{"compound": "wurtzite cadmium(II) oxide", "method": "PBE0", "calculated electronic band gap [eV]": 1.8, "measured": "CdO (Fm-3m): optical gap = 2.5 eV (direct)"}
{"compound": "wurtzite indium(III) phosphide", "space_group": "#186", "method": "DFT (PBE)", "V/N [Å3/atom]": 26, "measured": "InP (F-43m): volume = 25.41 Å³/atom (diffraction)"}
{"compound": "Cu2ZnSnSe4", "space_group": "I-42m", "system": "-1.2% biaxial strain in the (001) plane", "method": "r2SCAN meta-GGA", "V/N [Å3/atom]": 23, "measured": "unstrained Cu2ZnSnSe4 (I-42m): volume = 22.93 Å³/atom (diffraction)"}
{"compound": "tricalcium tungstate (Ca3WO6)", "space_group": "#148", "method": "HSE06@PBE", "calculated electronic band gap [eV]": 5.2, "measured": "Ca3WO6 (P21/c): band gap = 3.6 eV (powder, diffuse reflectance)"}
{"compound": "aluminum indium gallium oxide (Al2InGaO6)", "space_group": "#164", "system": "-0.8% biaxial strain in the (0001) plane", "method": "HSE06@PBE", "calculated smallest valence-to-conduction band gap at the same k-point [eV]": 4.324}
{"compound": "anatase (titania)", "system": "-3% biaxial strain in the (100) plane", "method": "optB86b-vdW", "reciprocal of the direction-averaged inverse hole effective mass [m_e]": 1.417, "E_strain [meV per atom]": 22.43, "half-trace of the in-plane stress tensor (compression negative) [GPa]": -10.96, "measured": "unstrained TiO2 (anatase, I41/amd): hole mass = 0.8 m_e"}
{"compound": "potassium tantalum niobium oxide (K2TaNbO6)", "space_group": "#225", "method": "DFT (PBEsol)", "formation enthalpy [eV/atom]": -2.7}
{"compound": "IrCo2Ni", "space_group": "P4/mmm", "method": "DFT (PBEsol)", "remark": "not the ground state", "V/N [Å3/atom]": 11}